DFT results

DFT (PBEsol) predicts that Al6PN5 (space group P31m) has a total (electronic + ionic) dielectric constant of 10.9.

DFT (PBE) gives α-NaFeO2-type KBiS2 a cell volume per atom of 27.9 Å³/atom. Experimentally, it has a volume of 27.18 Å³/atom (293 K, diffraction).

MACE-MPA-0+D3(BJ) (machine-learned potential) gives Al2CS (space group R3m) (-1% biaxial strain in the (0001) plane) a cell volume per atom of 14.9 Å³/atom.

PET-OMat-S (machine-learned potential) predicts that Ca2TiCrO6 (space group P4/mmm) has a Voigt–Reuss–Hill shear modulus of 81.97 GPa, a VRH-averaged elastic modulus E of 211.7 GPa, an elastic stiffness c11 of 263.4 GPa, an elastic stiffness c12 of 121.6 GPa, an elastic stiffness c13 of 124.6 GPa and an elastic stiffness c33 of 252.6 GPa.

HSE06@PBE predicts that 3C-SiC has a calculated electronic band gap of 2.27 eV. Experimentally, it has a band gap of 2.3 eV.

r²SCAN+rVV10 gives Si3Ge2Sn (space group P3m1) (under uniaxial strain of +1% in the [0001] direction) (remark: doubtful: the gap is so narrow that the bands may be crossed or inverted) a calculated minimum vertical band gap of 0.088 eV.

HSE06 hybrid DFT gives Li2SbNbO6 (space group R-3) a calculated minimum vertical band gap of 4.895 eV.

LAK gives Mg2Ni (space group I4/mcm) (remark: doubtful: it includes the strain energy of another functional's geometry) a ΔEf of -0.07 eV/atom. Measurements on Mg2Ni (P6222) find a formation enthalpy of -39.57 kJ/mol (calorimetry).